Computed values

SnWO5 (Pmc21), +1.6% biaxial strain in the (100) plane | GGA-PBE | energy relative to the unstrained cell: -0.108 meV/atom | mean in-plane stress, positive in tension: 0.295 GPa
ordered Sn0.25Si0.75O2 (C2) | GGA-PBEsol | lowest optical phonon at the zone centre (negative if imaginary): 62.19 cm⁻¹ | mean electronic relative permittivity: 2.524
dinickel germanide (Ni2Ge) (P6_3/mmc), at 10 GPa | r²SCAN | volume: 11.0 Å³ per atom
BaTiO3 (Amm2), +3% uniaxial strain along [010] | PET-OMat-S (machine-learned potential) (remark: without LO-TO splitting) | top optical phonon: 583 cm⁻¹ [expt.: unstrained BaTiO3 (Amm2): highest zone-centre phonon = 532 cm⁻¹ (Raman scattering)]
zirconium orthosilicate (ZrSiO4) (Imm2) | GGA-PBE | longest distance from Si to its first shell of neighbours: 1.636 Å
elpasolite Rb2NaAlF6 (Fm-3m) | HSE | calculated smallest direct gap: 9.337 eV
PbSnS2 (R-3m) | r²SCAN | volume: 25.4 Å³ per atom
alpha-BiBO, +2.25% (100) biaxial strain, out-of-plane dimension fixed | HSE | calculated smallest direct gap: 5.611 eV
Tl2Ba2CuO6 (I4/mmm) | SevenNet-l3i5 (machine-learned potential) | energy of formation: -1.41 eV per atom
Ge1 Pb2 (P-3m1) | r²SCAN (remark: doubtful: it includes the strain energy of another functional's geometry) | energy of formation: 0.24 eV per atom
Ca1 F4 Mg1 (Cmmm), uniaxial strain ∥ [100]: +1.2% | LDA | calculated band gap: 6.60 eV
Fe3 Pd1 (P-3m1) | GGA-PBEsol | calculated band gap: 0.00 eV
LiAlTi2O6 (Pmm2) | GGA-PBE (remark: doubtful) | hole mass (harmonic mean over directions): 3.517 m_e
Al2 C2 Sc2 Sn1 (R3m) | r²SCAN | energy of formation: -0.04 eV per atom
Cl3 In4 P3 (P-1), (001)-plane biaxial strain: -1% | PBE+D3(BJ) | lattice constant a: 4.105 Å | lattice constant b: 6.734 Å | lattice constant c: 8.773 Å | density: 4.519 g/cm³ | mean distance to the nearest neighbour: 2.539 Å | shortest distance from Cl to its first shell of neighbours: 2.607 Å
Ga1 In10 Pb1 (C2) | GGA-PBE | volume: 27.4 Å³ per atom